Within PBEsol, monoclinic Li<sub>5</sub>SbO<sub>5</sub> in C2/m (+1.5% axial strain in the [001] direction) (remark: without LO-TO splitting) is found to have a highest zone-center phonon frequency of 690 cm⁻¹.
Within PET-OMAD-S (machine-learned potential), hexagonal KNbSe<sub>2</sub> in P6<sub>3</sub>/mmc (remark: without LO-TO splitting) is found to have a highest zone-center phonon frequency of 300 cm⁻¹.
Nb3WPd4Si4 in Pm was studied in MACE-MPA-0 (machine-learned potential) (remark: without LO-TO splitting), where its highest zone-center phonon frequency equals 339 cm⁻¹.
Within PET-OMat-S (machine-learned potential), rhombohedral TaAlW<sub>5</sub>Mo in R3m (remark: without LO-TO splitting) is found to have a highest zone-center phonon frequency of 304 cm⁻¹.
cubic InC in Fm-3m was studied in PBEsol (remark: without LO-TO splitting), where its highest zone-center phonon frequency equals 350 cm⁻¹.
tetragonal NbSF<sub>2</sub> in P4/mmm (biaxially strained by -4.5% in the (001) plane) was studied in PBEsol (remark: without LO-TO splitting), where its highest zone-center phonon frequency equals 724 cm⁻¹.
1T-hafnium disulfide in P-3m1 was studied in r2SCAN+D3(BJ)-ATM (remark: without LO-TO splitting), where its highest zone-center phonon frequency equals 334 cm⁻¹. Experiment gives it a highest zone-centre phonon of 336 cm⁻¹ (single crystal, Raman scattering).
Within PBE, rhombohedral CdZnTe<sub>2</sub> in R3m (biaxially strained by +1% in the (0001) plane) (remark: without LO-TO splitting) is found to have a highest zone-center phonon frequency of 163 cm⁻¹.
Within PET-OMAD-S (machine-learned potential), trigonal Ge<sub>3</sub>Sn in P3m1 (remark: without LO-TO splitting) is found to have a highest zone-center phonon frequency of 262 cm⁻¹.
Cu2AgZn in Fm-3m was studied in PET-OMAD-S (machine-learned potential) (remark: without LO-TO splitting), where its highest zone-center phonon frequency equals 206 cm⁻¹.
Within GFN1-xTB (tight binding), cubic Al<sub>3</sub>InP<sub>4</sub> in P-43m (remark: without LO-TO splitting) is found to have a highest zone-center phonon frequency of 360 cm⁻¹.
Within PBE, orthorhombic TiPtSi in Pnma (remark: without LO-TO splitting) is found to have a highest zone-center phonon frequency of 433 cm⁻¹.
Within PBEsol, a two-dimensional crystal of PtTe<sub>2</sub> (platinum ditelluride) (+4% in-plane biaxial strain) (remark: without LO-TO splitting) is found to have a highest zone-center phonon frequency of 172 cm⁻¹.
tetragonal Ni<sub>8</sub>PI in P-4 was studied in PET-OMat-S (machine-learned potential) (remark: without LO-TO splitting), where its highest zone-center phonon frequency equals 438 cm⁻¹.
Within PET-OMat-S (machine-learned potential), tetragonal GdNaInHg in P4/nmm (remark: without LO-TO splitting) is found to have a highest zone-center phonon frequency of 171 cm⁻¹.
Within BLYP, L12 Fe<sub>3</sub>Pd in Pm-3m (remark: without LO-TO splitting) is found to have a highest zone-center phonon frequency of 232 cm⁻¹.